Simulation summary

We ran LAK on hexagonal Fe3Sn (no spin) and found that its electronic DOS in a window of about ±0.2 eV centered on the Fermi energy is 2.982 states/eV per atom.
We ran PET-OMAD-S (machine-learned potential) on rhombohedral YSc3Al3N7 (R3m) and found that its formation energy is -1.64 eV atom⁻¹.
When B3 silver bromide is calculated with DFT-PBE (remark: without LO-TO splitting), the highest phonon wavenumber at q = 0 (without LO–TO splitting) is 97 cm⁻¹. Experimentally, AgBr (Fm-3m) has a highest zone-centre phonon of 79 cm⁻¹ (290 K, far-infrared reflection).
We ran DFT-PBEsol on platinum and found that its mass density is 21.57 g cm⁻³, its mean nearest-neighbour distance is 2.769 Å, its cell length a is 3.916 Å and its ⟨d_NN⟩ (Pt site, 12-fold coordination) is 2.769 Å. Experimentally, Pt (Fm-3m) has a density of 21450 kg/m³ (cubic, 293 K) and a = 3.924 Å (291 K, X-ray diffraction).
We ran DFT-PBE on trigonal Si6GeC5 (P31m) (-2% biaxial strain in the (0001) plane) and found that its cell volume per atom is 11.6 Å^3/atom.
We ran mBJ on rhombohedral Bi2AlFeO6 (R3) (remark: not the ground state; doubtful) and found that its harmonic average of the effective mass of holes over crystal directions is 2.283 m₀.
When Fe2Co3Pt (Cmmm) (+1.6% biaxial strain in the (100) plane) is calculated with DFT-PBEsol, the cell volume per atom is 11.9 Å^3/atom.
When tetragonal GaAl2Sb3 (I-4m2) is calculated with PET-OMAD-S (machine-learned potential), the Hill shear modulus is 28.18 GPa, the Hill-averaged Young's modulus is 70.59 GPa, the elastic constant C11 is 90.67 GPa, the elastic constant C12 is 16.72 GPa, the elastic constant C13 is 34.84 GPa and the elastic constant C33 is 73.39 GPa.
We ran WC on tetragonal calcium ruthenium trioxide (I4/mcm) and found that its electronic DOS in a window of about ±0.2 eV centered on the Fermi energy is 0.734 states/eV per atom, its spin polarisation near the Fermi level is -27.81 % and its max. atomic spin moment m_s is 0.248 μ_B.
When cubic NaPbZrNbO6 (F-43m) is calculated with SevenNet-0 (machine-learned potential), the softest optical mode frequency at q = 0 (negative if unstable) is -146.0 cm⁻¹.
We ran DFT-PBE on orthorhombic V12AlSn3 (Pmmm) (remark: doubtful) and found that its electronic DOS in a window of about ±0.4 eV centered on the Fermi energy is 1.281 states/eV per atom.
When orthorhombic sulfur monochloride (Aea2) is calculated with r2SCAN+D3(BJ), the cell volume per atom is 26.8 Å^3/atom.
When monoclinic TiWTa2 (C2/m) (C2/m order with 67% unlike pairs) is calculated with DFT-PBEsol, the electronic DOS in a window of about ±0.4 eV centered on the Fermi energy is 1.250 states/eV per atom and the total energy with respect to the C2/m configuration with 44% unlike-atom pairs is -7.786 meV atom⁻¹.
We ran DFT-PBEsol on HfO2 (Pca21) and found that its structural energy difference relative to the P42/nmc form is -25.02 meV atom⁻¹.
When HfVO4 (P-4m2) is calculated with CHGNet 0.3.0 (machine-learned potential) (remark: without LO-TO splitting), the highest phonon wavenumber at q = 0 (without LO–TO splitting) is 637 cm⁻¹.
When trigonal Mg4CdZnO6 (P-3m1) (-1% uniaxial strain along [11-20]) is calculated with DFT-PBEsol, the effective mass of electrons is 0.37 m₀.